Calculated properties

At the DFT-PBE level, hexagonal Cs₂Se (cesium selenide) (P6₃/mmc, hexagonal) (at 1 gigapascals) (remark: doubtful) shows a hole effective mass m_h* harmonically averaged over directions of 0.875 m0.
According to LAK, δ-niobium nitride has an atomic volume of 11 Å3/atom. Experiment gives NbN (Fm-3m) a volume of 10.47 Å³/atom (diffraction).
At the hybrid DFT (HSE06) level, Cs2PbSe3 (Cmcm) (remark: doubtful: the step to a band edge, which was taken from another method's bands, may not hold here) shows a computed energy band gap of 0.0 eV.
According to MACE-MPA-0 (machine-learned potential), 14H-silicon carbide (+0.8% biaxial strain parallel to (0001)) has an atomic volume of 11 Å3/atom. As measured, unstrained SiC (P3m1) has a volume of 10.35 Å³/atom (diffraction).
At the PET-OMat-S (machine-learned potential) level, orthorhombic GePN₃ (Amm2, orthorhombic) shows an atomic volume of 12 Å3/atom.
According to PET-OMat-S (machine-learned potential), Sn2GeSi (P-4m2) (-1.5% biaxial strain in the (001) plane) has a min. optical phonon freq. at Γ (imag. as negative) of 53.16 cm^-1.
According to DFT-PBEsol, tetragonal indium sodium oxide InNaO (P4/mmm, tetragonal) has an atomic volume of 17 Å3/atom.
At the DFT-PBEsol level, MoFe (Cmme) (+2% uniaxial strain along [100], other dimensions held) shows a total magnetic moment per atom of 1.1 μB/atom.
At the DFT-PBE level, trigonal GeSiCSn (P3m1, trigonal) shows a length of lattice vector a of 3.357 Å, a cell parameter along the c axis of 15.13 Å, a calculated density of 5.204 g/cm3 and a mean distance to the closest neighbouring atom of 2.219 Å.
At the PET-MAD-S 1.6 (machine-learned potential) level, hexagonal VC (vanadium carbide) (P6₃/mmc, hexagonal) (NiAs-type starting geometry) shows an energy difference ΔE vs. the rock salt (B1) structure of 190.8 meV atom⁻¹.
At the PET-MAD-S 1.6 (machine-learned potential) level, monoclinic ordered Sn₀.₅Ge₀.₅O₂ (P2/c, monoclinic) (+1% biaxial strain parallel to (001)) shows a strain-induced change in total energy of 2.481 meV atom⁻¹ and an average in-plane stress (tensile positive) of 3.686 GPa.
According to DFT-PBEsol, InAgSe (Pmmm) (at 15 GPa) has a calculated density of 7.736 g/cm3, a mean distance to the closest neighbouring atom of 2.531 Å and an average Se-site bond length (4 nearest neighbors) of 2.470 Å.
At the DFT-PBEsol level, trigonal ordered In₀.₅Al₀.₅N (P3m1, trigonal) (+2% biaxial strain parallel to (101̄0)) shows a computed lowest direct bandgap of 0.672 eV. Experiment gives In0.5Al0.5N (alloy, wurtzite, P63mc) an optical gap of 2.56 eV (film, sputtered on sapphire, degenerate n-type 10^20-10^21 cm-3, Burstein-Moss shifted).
At the revPBE level, tetragonal intermetallic CoNi₂Fe₂ (I4/mmm, tetragonal) shows a DOS within ~0.2 eV of E_F of 0.653 states/eV per atom, a DOS spin polarization near E_F of -53.13 % and a max. atomic spin moment m_s of 2.856 Bohr magnetons.
At the DFT (r2SCAN) level, a sheet of TaMoS4 (+1.6% biaxial strain in its plane) shows a DOS within ~0.2 eV of E_F of 0.373 states/eV per atom.
At the DFT-PBE level, ReSTe (P-6m2) (at 8 GPa) shows a computed energy band gap of 0.0 eV.
At the DFT-PBEsol level, TaNbP2 (P-6) (remark: doubtful) shows a DOS within ~0.4 eV of E_F of 0.367 states/eV per atom.
According to SCAN, trigonal ZrMoCN (P3m1, trigonal) has a DOS within ~0.2 eV of E_F of 0.708 states/eV per atom and a mean magnitude of the group velocity on the Fermi surface of 3.182 10⁵ m/s.
According to MACE-MPA-0+D3(BJ) (machine-learned potential), trigonal Zn₂AsI (P3m1, trigonal) (remark: without LO-TO splitting) has a highest optical phonon frequency at Γ of 238 cm^-1.
According to AM05, Ga3PAsSb (Cm) has a computed energy band gap of 0.3 eV.
At the DFT-PBEsol level, orthorhombic AsNbO₄ (Cmmm, orthorhombic) (remark: doubtful) shows an orientationally averaged electronic relative permittivity ε_r,∞ of 15.64 and a static refractive index n(0) averaged over directions of 3.955.
According to PET-OMAD-S (machine-learned potential), monoclinic niobium titanium oxide NbTi₃O₈ (P2/m, monoclinic) ([010]–[001] shear strain: +1.5%) has a strain-induced change in total energy of 0.780 meV atom⁻¹ and a tangential stress of 1.574 GPa.
At the DFT-PBE level, rutile (titanium dioxide) shows an energy relative to the P3121 phase of -9.74 meV atom⁻¹.
According to DFT-PBE, monoclinic Mo₂SbS₂ (P2₁/m, monoclinic) (-2% uniaxial deformation along [001]) has a computed energy band gap of 0.0 eV.